{"compound": "monoclinic Cd₂Sn₂AsSb₃", "space_group": "C2", "system": "+1.5% [100] uniaxial strain", "method": "r²SCAN", "lowest q = 0 optical phonon frequency ν_opt (minus sign if imaginary) [cm⁻¹]": 37.27}
{"compound": "In2AlNAs2", "space_group": "P3m1", "system": "on the lattice of In2AlNSb2", "method": "r²SCAN", "mean nearest-neighbour distance [Å]": 2.374, "average distance from the As site to its 4 nearest neighbors [Å]": 2.678}
{"compound": "tetragonal Ca₂PdH₄", "space_group": "I4/mmm", "method": "LDA", "remark": "doubtful: it includes the strain energy of another functional's geometry", "formation enthalpy [eV per atom]": -0.68}
{"compound": "C54-TiSi₂", "system": "+2% biaxial strain in (010), no Poisson relaxation", "experiment": "unstrained TiSi2 (Fddd): plasma energy = 4.2 eV (Drude fit to optical constants)", "method": "PBEsol", "N(E) within ~0.2 eV of EF [states/eV per atom]": 0.383, "orientationally averaged unscreened plasma frequency [eV]": 5.006, "product of resistivity and electron mean free path, averaged over directions [10⁻¹⁶ Ω m²]": 12.44, "energy relative to the unstrained structure [meV per atom]": 15.35, "average in-plane stress (σxx + σyy)/2 (tensile > 0) [GPa]": 8.415}
{"compound": "tetragonal AuCuIn₄", "space_group": "P4/mmm", "method": "PBEsol", "single-crystal elastic constant C33 [GPa]": 101.0, "single-crystal elastic constant C44 [GPa]": 33.90, "Hill-averaged Poisson ratio": 0.325, "longitudinal wave speed cL in a polycrystal [km/s]": 3.426, "speed of sound (shear waves, polycrystal) [km/s]": 1.745, "Debye temperature derived from elastic moduli [K]": 208.1}
{"compound": "monoclinic BaSr₂Zn₃O₆", "space_group": "C2", "system": "under 6 GPa pressure", "method": "HSE06", "calculated minimum direct band gap [eV]": 4.124}
{"compound": "cubic BaSrAgBi", "space_group": "F-43m", "system": "+4.5% (111) biaxial strain", "method": "PET-OMAD-S (machine-learned potential)", "lowest q = 0 optical phonon frequency ν_opt (minus sign if imaginary) [cm⁻¹]": 31.08}
{"compound": "hexagonal SiSe₂", "space_group": "P6₃22", "experiment": "SiSe2 (bulk chain structure of edge-sharing tetrahedra, Ibam): highest zone-centre phonon = 515 cm⁻¹ (Raman)", "method": "r²SCAN", "remark": "without LO-TO splitting", "top zone-centre optical mode [cm⁻¹]": 441}